Simulation summary

B11 TiCu by r2SCAN meta-GGA → volume 14.1 A^3/atom; vs experiment: volume 14.22 Å³/atom (diffraction)
anatase hafnia by r2SCAN meta-GGA → mass per unit volume 8.32 g/cm3, E_hull (compound itself excluded from the hull) 33 meV/atom, E_coh 7.78 eV per atom; vs experiment: HfO2 (phase not stated): density 10.2 g/cm³, cohesive energy 7.98 eV per atom (atomization enthalpy at 298 K, from measured heats, thermochemical cycle)
pyrochlore lutetium stannate, temperature: 300, grain: 20, mass of: Lu, mass: 138.9 by Boltzmann equation in r2SCAN, with Lu's mass set to 138.9 → average lattice thermal conductivity at 300 K (BTE, r2SCAN) with the atomic mass of one element changed 2.27 W/mK, r2SCAN Boltzmann-transport lattice thermal conductivity κl along the best-conducting direction at 300 K after mass substitution on one element 2.27 W/mK, r2SCAN BTE phonon thermal conductivity κph in the direction of poorest heat conduction at 300 K, with one element assigned a different mass 2.27 W/mK, r2SCAN-BTE phonon thermal conductivity anisotropy factor (highest/lowest direction) at 300 K after changing the atomic mass of one element 1.00, orientationally averaged lattice thermal conductivity κl at 300 K with monoisotopic elements and mass substitution on one species (Peierls–Boltzmann equation, r2SCAN) 2.28 W/mK, r²SCAN BTE mode-averaged phonon linewidth normalized by frequency at 300 K with mass substitution on one element 5.48 %
LiHfPtGa (F-43m) by HSE06 hybrid DFT → calculated band gap Eg 1.78 eV